| Crystal | Space group | System | Method | Calculated band gap [eV] | measured |
|---|---|---|---|---|---|
| Na3Ba2SrAsSb2 | #38 | - | HSE06 hybrid DFT | 1.42 | - |
| InGa3N2As2 | #160 | at a pressure of 8 GPa | DFT-LDA | 0.00 | - |
| BaRh3Sn2 | P6/mmm | -2% biaxial strain in the (11-20) plane | PBEsol+DMFT | 0.00 | - |
| Ca2Ga2O5 | #46 | +2.4% axial strain along [010] at fixed cross-section | HSE06 hybrid DFT | 3.69 | - |
| Y6UO12 | #148 | - | DFT (PBEsol) | 1.99 | - |
| Ge4Si5C3 | #156 | - | r2SCAN-L | 0.00 | - |
| In2HfSiO7 | #8 | +1.6% axial strain along [001] at fixed cross-section | evGW@r2SCAN | 5.44 | - |
| Mg2Zn3Te2O3 | #1 | - | CAM-B3LYP | 4.02 | - |
| CuCr4AlSe8 | F-43m | - | HSE06 hybrid DFT | 0.97 | - |
| HfZr3SnO10 | #160 | - | r2SCAN meta-GGA | 3.50 | - |
| LaCoGe3 | #107 | -2% (001) biaxial strain | DFT (PBEsol) | 0.00 | unstrained LaCoGe3 (I4mm): band gap = 0 eV (a metal, no gap) |
| InGa3AsBi3 | Amm2 | - | BEEF-vdW | 0.00 | - |
| chlorine | #12 | - | HSE06+D3(BJ) | 3.32 | - |
| La4Y3AlO12 | #2 | +1.2% (100) biaxial strain | evGW@r2SCAN | 7.84 | - |
| MgHgZn3S5 | #44 | - | r2SCAN meta-GGA | 1.82 | - |
| MoRu12 | #204 | +1.5% (001) biaxial strain | DFT (PBEsol) | 0.00 | - |
| CoNiSi2 | #26 | -0.5% (001) biaxial strain | DFT (PBEsol) | 0.00 | - |
| Sr3Mg2Ag2As4 | #164 | - | rSCAN | 0.48 | - |
| C4Cl6Ge2O4Ru | #14 | at a pressure of 4 GPa | DFT-LDA | 3.00 | - |
| Mn4FeRu3Ni4In4 | #215 | - | HSE06 hybrid DFT | 0.00 | - |
| PbMg2Se2Te | #71 | +0.75% strain applied along the [001] axis | DFT (PBEsol) | 0.46 | - |
| Mg2Hf2SnO8 | C2/m | - | HSE06 hybrid DFT | 5.41 | - |
| Sc2CrPd9 | #123 | - | PBEsol+SOC | 0.00 | - |
| Y4Ag4Se3STe4 | Pm | - | HSE06 hybrid DFT | 2.33 | - |